DFT results

| crystal | symmetry | case | method | result | experiment |
|---|---|---|---|---|---|
| LaIr2Ga2 | P4/nmm | - | PBEsol | mean atomic volume 18.5 Å3/atom | - |
| Fr2HfF6 | #164 | - | SG4 | me* 0.42 m_e | - |
| C4H6I2N2Zn | #63 | under 2 GPa pressure | r2SCAN+D3(BJ) | a 8.243 Å; unit cell dimension b 10.45 Å; length of lattice vector c 10.19 Å; density 3.038 g/cm3; ⟨dNN⟩ 1.353 Å; minimum first-shell coordination distance d_min of I 2.515 Å | C4H6I2N2Zn (Cmcm): a = 8.705, b = 11.391, c = 10.512 Å (220 K, diffraction, on the paper's own axes) |
| Ga2B2NAs3 | Amm2 | - | HSE06 | calculated bandgap 0.00 eV | - |
| V3Nb5 | #123 | with the lattice vectors of V3Mo5 | PBEsol+SOC | calculated bandgap 0.00 eV | - |
| CuInSb | #107 | - | MACE-MPA-0 (machine-learned potential) | minimum optical phonon frequency ω_min at the Γ point (imaginary modes negative) 24.63 1/cm | - |
| NiTa2O6 | P42/mnm | - | HSE06 | photon energy at which the absorption coefficient reaches 10 μm⁻¹ 5.487 eV; reflectance R at λ = 589 nm 13.58 %; 589 nm refractive index 2.167; extinction coefficient k at 589 nm 0.000; 193 nm refractive index 2.831; extinction coefficient k at 193 nm 0.938 | - |
| BaPbUCoO6 | #119 | - | TM | net magnetic moment μ 0.10 μB per atom | - |